NaNO2 (space group Imm2), -0.8% uniaxial strain along [001] / GGA-PBEsol / a-axis lattice constant 3.556 angstrom / cell parameter along the b axis 5.423 angstrom / c-axis length 5.477 angstrom / density ρ 2.170 g cm⁻³ / average distance from each atom to its closest neighbor 1.567 angstrom / minimum first-shell distance around O 1.267 angstrom; vs experiment: NaNO2 (Imm2): a = 3.502, b = 5.379, c = 5.521 Å (30 K, diffraction, on the paper's own axes); unstrained NaNO2 (Imm2): density 2.168 g/cm³ (given as specific gravity)
fcc copper / r²SCAN / C44 91.43 GPa; vs experiment: C44 75.4 GPa (cubic, single crystal, 298 K)
monoclinic In4GaAlN6 (indium gallium aluminum nitride) (space group Cm) / PET-OMAD-S (machine-learned potential) / Hill shear modulus 63.73 GPa / aggregate Young's modulus Y (VRH) 167.0 GPa
monoclinic Ag-Pd-Ni-Sn compound Ag4PdNiSn2 (space group Pm) / SevenNet-0 (machine-learned potential) / frequency of the lowest Γ-point optical mode (negative values denote imaginary frequencies) 51.01 1/cm
tetragonal BaSr2Zr3O9 (barium strontium zirconium oxide) (space group P4/mmm) / r2SCAN+rVV10 / electron effective mass 0.51 mₑ
antimony sulfide (Sb2S3), sheet, under an in-plane biaxial strain of -2% / r2SCAN+D4 / IP 6.27 eV
3C-silicon carbide (space group F-43m), under biaxial strain of -2% in the (111) plane / GGA-PBEsol (remark: without LO-TO splitting) / highest-frequency Γ mode without LO–TO splitting 826 1/cm; vs experiment: unstrained SiC (3C (zinc blende), F-43m): highest zone-centre phonon 797.5 cm⁻¹ (292 K, FTIR reflectance)
MoW3S2Se6, sheet / PW91 / calculated electronic band gap 1.59 eV
tetragonal Fe-Pt-Ni compound Fe3PtNi4 (space group P4/mmm), +1% uniaxial deformation along [001] / GGA-PBEsol / mean transverse strain ε_trans -0.396 %
orthorhombic BVO (BiVO4) (space group Cmmm) / GGA-PBE / mean atomic volume 13.1 Å^3/atom; vs experiment: BiVO4 (Pbcn): volume 13.46 Å³/atom (diffraction)
GeSnS2Se2, sheet, +2.4% uniaxial strain along the shortest lattice vector / PET-OMAD-S (machine-learned potential) / strain energy per atom 3.812 meV/atom / uniaxial stress as force per unit width (positive for tension) 1.322 N/m
TiTaSiGe (space group Pmm2), +2% uniaxial strain along [010] / GGA-PBEsol / mean atomic volume 15.6 Å^3/atom